AM05 run on Ba2SnPbHf4O12 (space group Pmm2) (remark: doubtful: the cell and its end members may not have kept one structure) finished: energy of mixing from BaPbHf2O6 and BaSnHf2O6 in the Amm2 structure = -0.926 meV/atom
LDA run on CeAsS (space group No. 129), Se_{S}, 25% Se substitution finished: largest spin moment on one atom = 0.583 μB
rev-vdW-DF2 run on ReAg2Cl6 (space group No. 148), freestanding sheet, 2-layer slab finished: cleavage energy = 0.28 J/m²
PBE+D3(BJ)+U run on SnCuO2 (space group No. 99), freestanding sheet, 1-layer slab (remark: doubtful: the k-mesh, or the interpolation on it, may be too coarse) finished: work function = 5.22 eV
PBE run on TiNbSi4(010) surface (space group No. 38), slab thickness = 5.3 Å (remark: doubtful: it includes the strain energy of another functional's geometry) finished: surface energy = 1.96 J/m²
PBEsol run on Ti2Zn, thin (001)-oriented layer, ≈11 Å thick, Ti → Zr substitution at the outermost Ti sites finished: density of states within about 0.2 eV of the Fermi level = 0.944 states/eV per atom
MACE-MPA-0 (machine-learned potential) run on Ba2YTaO6 (space group Fm-3m), (110) surface, 8.9 Å film finished: surface energy = 1.29 J/m²
GFN1-xTB (tight binding) run on TiPt2S2Se4 (space group No. 156), As_{Se} (site 4 of 4), 6.25% As substitution finished: density of states within about 0.4 eV of the Fermi level = 0.881 states/eV per atom
AM05 run on CoNiGeSi3 (space group No. 160), Pt_{Ni}, 1 out of 4 (remark: doubtful: it includes the strain energy of another functional's geometry) finished: substitution energy = 0.04 eV
PBE run on schiavinatoite (BNbO4), (110) surface plane, slab thickness = 4.4 Å finished: mean distance to the nearest neighbour = 1.587 Å, distance between the film's outermost nuclei = 4.013 Å, shortest distance between two atoms = 1.480 Å
PBE+D4 run on BiSb3Te6 (space group No. 8), freestanding sheet, 2-layer slab (remark: doubtful) finished: electron affinity = 3.57 eV
LDA (VWN) run on zirconium ditelluride (space group No. 164), freestanding sheet, 1-layer slab finished: density of states within about 0.2 eV of the Fermi level = 0.346 states/eV per atom
PBE0@PBE run on InSe (space group R3m), sheet, 2 layers finished: calculated band gap = 2.29 eV [lab value: InSe (gamma, layered, R3m): optical gap 1.9 eV (few layers, 2 layers, photoluminescence)]
r2SCAN+D3(BJ)-ATM run on SbNbS4, sheet finished: work function = 5.66 eV
PBE run on molybdenum diphosphide(100) surface (space group No. 12), slab thickness = 14.9 Å finished: surface energy = 1.45 J/m²
PBE run on W2As3 (space group No. 12), Si_{As} (site 2 of 3), 16.7% Si substitution finished: lattice constant a = 13.41 Å, lattice constant b = 3.256 Å, lattice constant c = 9.660 Å, mean distance from the doped site to its 4 nearest neighbours = 2.566 Å, change in volume per atom = -1.935 %